DFT results

Q: What does PBEsol give for orthorhombic O4SiSn (Cmmm) (remark: doubtful: it includes the strain energy of another functional's geometry)?
A: The E_form is -2.12 eV/atom.

Q: What does PBEsol give for the monoclinic CoCu4(100) surface (C2/m) (film thickness 10.9 Å)?
A: The mean nearest-neighbour distance is 2.458 angstrom, the separation of the film's two opposite outermost atomic planes is 10.01 angstrom and the smallest interatomic separation is 2.441 angstrom.

Q: What does PET-OMAD-S (machine-learned potential) give for the monoclinic MoSi4W(100) surface (C2/m) (film thickness 4.1 Å)?
A: The specific surface energy is 2.41 J m-2.

In the lab, SiO2 (amorphous, fused silica) shows a band gap of 8.9 eV.
Task: estimate the PBEsol result for orthorhombic tridymite (SiO2) (C2221).
Answer: calculated largest energy gap near the Fermi level 5.586 eV and calculated HOMO-LUMO gap 5.586 eV

Q: What does HSE06 give for monoclinic O6Si2Ti (C2)?
A: The calculated electronic band gap is 6.09 eV.

Task: estimate the PET-MAD-S 1.6 (machine-learned potential) result for monoclinic AsGa2In3P3Sb (Pm).
Answer: mean atomic volume 25.7 Å3/atom

Task: estimate the r2SCAN result for a neutral phosphorus vacancy defect (Vac_P) in rhombohedral B2NP (R3m) (cell size N_atoms = 28).
Answer: mean outward displacement of first-shell atoms from the defect site -0.202 angstrom and largest displacement of a host atom 0.354 angstrom

Q: What does MACE-MPA-0 (machine-learned potential) give for Ti substituting for In in InAl3N4 (P3m1) (1 in 4)?
A: The substitutional energy is -3.57 eV.

Task: estimate the optB88-vdW result for an atomically thin sheet of sudovikovite (platinum diselenide) (1L nanosheet).
Answer: cleaving energy 0.42 J m-2

Task: estimate the MACE-MPA-0 (machine-learned potential) result for a tin atom occupying an antimony lattice site (Sn_Sb) in trigonal AlAsInSb (P3m1) (substitution level 1/9).
Answer: substitutional energy 0.60 eV

Task: estimate the PBE result for a hafnium atom occupying a titanium lattice site (Hf_Ti) in osbornite (titanium nitride) (substitution level 1/16).
Answer: a 4.272 angstrom, ⟨d⟩ from the doped site to its 6 NNs 2.169 angstrom and atomic volume change ΔΩ/Ω0 1.647 %

Task: estimate the PBE result for a neutral nitrogen vacancy defect (Vac_N) (site 1 of 2) in β-silicon nitride (cell size N_atoms = 42).
Answer: total magnetic moment per cell 0.999 μ_B and maximum local spin moment 0.104 μ_B

Task: estimate the HSE06@PBE result for hexagonal SeTeW (P63mc).
Answer: calculated Eg (direct) 1.726 eV

Q: What does r2SCAN+rVV10 give for Ta4NbMoC6 (Cm) (remark: doubtful: it includes the strain energy of another functional's geometry)?
A: The excess enthalpy over a mechanical mixture of C2/m Ta2MoC3 and C2/m Ta2NbC3 is -3.415 meV per atom.

In experiments on La2O3 (C-form, Ia-3), the optical gap is 5.6 eV (film, onset of strong absorption, UV absorption edge).
Task: estimate the HSEsol result for a neutral O vacancy in cubic La2O3 (Ia-3) (40-atom cell).
Answer: calculated largest energy gap near the Fermi level 3.668 eV and calculated HOMO-LUMO gap 0.912 eV

Task: estimate the r2SCAN+D3(BJ)-ATM result for NbVO5 (Cm).
Answer: mean atomic volume 13.0 Å3/atom

Task: estimate the HSE06@PBE result for InGaSe2 (R3m).
Answer: calculated Eg (direct) 0.954 eV

Task: estimate the SCAN result for hexagonal Cd2MgS3 (P63mc).
Answer: calculated largest energy gap near the Fermi level 2.069 eV and calculated HOMO-LUMO gap 2.069 eV

Task: estimate the PET-OMAD-S (machine-learned potential) result for monoclinic GeSi10Sn (Cm).
Answer: Voigt–Reuss–Hill shear modulus 44.08 GPa, modulus of elasticity (Hill average) 111.8 GPa, maximum zone-centre vibrational frequency of the computational cell 495.6 cm^-1, excess enthalpy over a mechanical mixture of Imm2 GeSi5 and Imm2 SnSi5 4.534 meV per atom, Poisson's ratio (Voigt–Reuss–Hill average) 0.268 and Vickers hardness HV from an empirical formula 6.657 GPa

Task: estimate the r2SCAN result for tetragonal nickel disilicide (I4/mcm) (with +0.8% equibiaxial strain applied parallel to (001)).
Answer: electronic DOS in a window of about ±0.4 eV centered on the Fermi energy 0.271 states/eV per atom

Task: estimate the r2SCAN result for a neutral yttrium-on-lanthanum antisite (Y_La) in rhombohedral Al2LaO6Y (R32) (cell size N_atoms = 40).
Answer: calculated largest energy gap near the Fermi level 5.250 eV and calculated HOMO-LUMO gap 5.250 eV

Q: What does HSE06 give for an atomically thin sheet of monoclinic HfSe2Te2Zr (P2/m) (2 ML)?
A: The calculated electronic band gap is 0.00 eV.

Q: What does PBE give for the (100) surface of RhGe (Pnma) (11.4 Å film)?
A: The specific surface energy is 1.88 J m-2.

Experimentally, Al4CO4 (Cmc21) has a formation enthalpy of -2303 kJ/mol (powder, 298.15 K, vapour pressure measurements).
Q: What does MACE-MPA-0 (machine-learned potential) give for Al4CO4 (Cmc21)?
A: The E_form is -2.43 eV/atom.

Task: estimate the PBEsol result for the (001) surface of C54 TiGe2 (Fddd) (10.9 Å film).
Answer: work function Φ 4.13 eV

Q: What does MACE-MPA-0 (machine-learned potential) give for an atomically thin sheet of B4NP3 (remark: doubtful: the cell and its end members may not have kept one structure)?
A: The ΔE_mix vs. isostructural 2D BN and 2D BP is 300.6 meV per atom.

Q: What does LDA give for trigonal Hg3MgO2S2 (P3m1)?
A: The maximum zone-centre vibrational frequency of the computational cell is 422.6 cm^-1.

Q: What does PBEsol give for the rhombohedral AsB2Sb(11-20) surface (R3m) (film thickness 8.9 Å)?
A: The CBM depth below vacuum is 4.70 eV.

Task: estimate the RPBE result for the orthorhombic nickel monosilicide(001) surface (Pnma) (film thickness 14.1 Å).
Answer: electronic DOS in a window of about ±0.2 eV centered on the Fermi energy 0.429 states/eV per atom

Measurements on SnSe (orthorhombic (GeS-type, Pnma)) find an ionisation energy of 4.92 eV ((100) face, XPS secondary cut-off).
Q: What does HSE06@PBE give for an atomically thin sheet of α-tin selenide (4 ML)?
A: The IP is 4.61 eV.

Q: What does PBEsol give for a (001)-cut slab of HfSi6Ta2 (~13 Å thick ({0001} of the parent hexagonal lattice), outermost Si replaced by Sn)?
A: The mean nearest-neighbour distance is 2.605 angstrom, the separation of the outermost nuclei along the surface normal is 12.18 angstrom and the nearest-neighbour distance from a substitution site to the rest of the slab is 2.862 angstrom.

Q: What does WC give for YIn3As2Br6 (Fmmm)?
A: The mean atomic volume is 30.2 Å3/atom.